Computed values

When Pb4V2O4(Se2O5)(SeO3)4 [Fdd2] is calculated with revPBE (remark: it relaxed far from the starting structure), the length of lattice vector a is 12.611 Å, the lattice parameter b is 28.965 Å and the lattice parameter c is 14.396 Å. Experiment gives it a = 12.215, b = 25.029, c = 13.015 Å (296 K, diffraction, on the paper's own axes).
When CsSmCdSe3 [Cmcm, #63] is calculated with HSE06+D3, the length of lattice vector a is 4.251 Å, the lattice parameter b is 15.502 Å and the lattice parameter c is 11.097 Å. In the lab, it shows a = 4.3, b = 15.779, c = 11.201 Å (153 K, diffraction, on the paper's own axes).
When hexagonal NbB2 is calculated with revPBE+D3, the length of lattice vector a is 3.068 Å and the lattice parameter c is 3.271 Å. As measured, it has a = 3.11, c = 3.268 Å (AlB2 type).
We ran LAK on AlN [F-43m, #216] and found that its length of lattice vector a is 4.379 Å. As measured, it has a = 4.38 Å (zincblende, metastable polytype).
We ran AM05 on orthorhombic I (remark: it relaxed far from the starting structure) and found that its length of lattice vector a is 17.070 Å, its lattice parameter b is 4.486 Å and its lattice parameter c is 9.757 Å. In experiments on it, a = 4.78, c = 9.77 Å (on the paper's own axes).
When Sr2Bi2O5 [Pnma, #62] is calculated with PBEsol, the length of lattice vector a is 14.244 Å, the lattice parameter b is 6.147 Å and the lattice parameter c is 7.624 Å. In the lab, it shows a = 14.293, b = 6.172, c = 7.651 Å (XRD, on the paper's own axes).
When tetragonal CsO2 is calculated with revPBE, the length of lattice vector a is 4.610 Å and the lattice parameter c is 7.614 Å. When CsO2 (I4/mmm) is measured, a = 4.469, c = 7.324 Å (295 K, synchrotron X-ray powder diffraction).
When NaAl11O17 [P63/mmc] is calculated with LAK, the length of lattice vector a is 5.609 Å and the lattice parameter c is 22.636 Å. Experimentally, it has a = 5.59, c = 22.53 Å (β-alumina, composition Na2O·(8-11)Al2O3).
We ran BEEF-vdW on La3Si2 [P4/mbm, #127] and found that its length of lattice vector a is 7.930 Å and its lattice parameter c is 4.451 Å. When it is measured, a = 7.87, c = 4.5 Å.
When TiCoSn [F-43m] is calculated with vdW-DF3-opt2, the length of lattice vector a is 5.903 Å. When TiCoSn (F-43m) is measured, a = 6.009 Å (diffraction).
When Ba2SmInTe5 [Cmc21, #36] is calculated with LDA, the length of lattice vector a is 4.491 Å, the lattice parameter b is 19.835 Å and the lattice parameter c is 13.771 Å. In experiments on it, a = 4.535, b = 20.151, c = 14.086 Å (153 K, diffraction, on the paper's own axes).
When α-Al2O3 [R-3c] is calculated with revPBE, the length of lattice vector a is 4.834 Å and the lattice parameter c is 13.201 Å. Measurements on it find a = 4.759 Å (α (corundum)).
When inverse Heusler Fe2CoGa is calculated with rVV10, the length of lattice vector a is 5.747 Å.
When D022 VNi3 is calculated with r2SCAN+D4, the length of lattice vector a is 3.481 Å and the lattice parameter c is 7.112 Å. As measured, VNi3 (I4/mmm) has a = 3.55 Å (TiAl3 type (DO22)).
We ran PBEsol on Cu3Au-type HfRh3 and found that its length of lattice vector a is 3.895 Å. Experimentally, HfRh3 (Pm-3m) has a = 3.911 Å (Cu3Au type).
We ran revPBE+D3 on skutterudite CoSb3 and found that its length of lattice vector a is 8.951 Å. In experiments on it, a = 9.03 Å (skutterudite, powder, pristine, never compressed).
We ran PBE+D3 on Heusler-type Mn3Si and found that its length of lattice vector a is 5.568 Å. Measurements on Mn3Si (Fm-3m) find a = 5.72 Å (cubic AlFe3-type, powder, 300 K, X-ray diffraction).
We ran SCAN on NaLuS2 [R-3m, #166] and found that its length of lattice vector a is 3.867 Å and its lattice parameter c is 19.707 Å. In the lab, it shows a = 3.885, c = 19.87 Å (α-NaFeO2 type, X-ray diffraction).
We ran optB88-vdW on L21 Ni2NbGa and found that its length of lattice vector a is 5.985 Å. Experiment gives Ni2NbGa (Fm-3m) a = 5.958 Å (Cu2MnAl type).
When KCu4AsS4 [P21, #4] is calculated with BLYP (remark: it relaxed far from the starting structure), the length of lattice vector a is 6.766 Å, the lattice parameter b is 6.726 Å, the lattice parameter c is 10.554 Å and the crystallographic angle β is 106.52 °.
We ran HSE06 on tetragonal Mo5Si3 [I4/mcm] and found that its length of lattice vector a is 9.604 Å and its lattice parameter c is 4.865 Å. Experiment gives Mo5Si3 (I4/mcm) a = 9.643, c = 4.91 Å (D8m).
We ran SCAN on La2O2Te [I4/mmm, #139] and found that its length of lattice vector a is 4.121 Å and its lattice parameter c is 13.126 Å. Experiment gives it a = 4.119, c = 13.085 Å (powder X-ray diffraction).
We ran HSE06 on Re4Si7 [Cm, #8] and found that its length of lattice vector a is 23.096 Å, its lattice parameter b is 3.127 Å, its lattice parameter c is 8.272 Å and its crystallographic angle β is 92.85 °.
We ran HSE06+D3 on tetragonal BaTiO3 and found that its length of lattice vector a is 3.930 Å and its lattice parameter c is 4.012 Å. Experimentally, BaTiO3 (P4mm) has a = 3.99 Å.
When VOCl [Pmmn, #59] is calculated with revPBE+D3, the length of lattice vector a is 3.268 Å, the lattice parameter b is 3.725 Å and the lattice parameter c is 7.766 Å. When it is measured, a = 3.77, b = 3.297, c = 7.907 Å (orthorhombic Pmmn, paramagnetic, 150 K, neutron powder diffraction, on the paper's own axes).
We ran vdW-DF2 on orthorhombic OsB2 and found that its length of lattice vector a is 2.944 Å, its lattice parameter b is 4.763 Å and its lattice parameter c is 4.158 Å. As measured, it has a = 4.684, b = 2.871, c = 4.075 Å (on the paper's own axes).
When rock-salt RbI [Fm-3m, #225] is calculated with HSE06, the length of lattice vector a is 7.449 Å. Experiment gives RbI (Fm-3m) a = 7.342 Å (NaCl structure, 300 K).
We ran RPBE on pyrope (Mg3Al2Si3O12) and found that its length of lattice vector a is 11.674 Å. Experiment gives it a = 11.439 Å (30 K, diffraction).
We ran HSE06 on antifluorite Mg2Pb and found that its length of lattice vector a is 6.835 Å. Measurements on it find a = 6.86 Å.
When Mo2BC [Cmcm, #63] is calculated with optB88-vdW, the length of lattice vector a is 3.110 Å, the lattice parameter b is 17.554 Å and the lattice parameter c is 3.073 Å.
When åkermanite (Ca2MgSi2O7) is calculated with BEEF-vdW, the length of lattice vector a is 7.919 Å and the lattice parameter c is 5.072 Å. Experiment gives it a = 7.843, c = 5.01 Å (akermanite (melilite type)).
We ran MS2 on K2FeGe3Se8 [P21] and found that its length of lattice vector a is 7.445 Å, its lattice parameter b is 12.651 Å, its lattice parameter c is 17.607 Å and its crystallographic angle β is 97.01 °.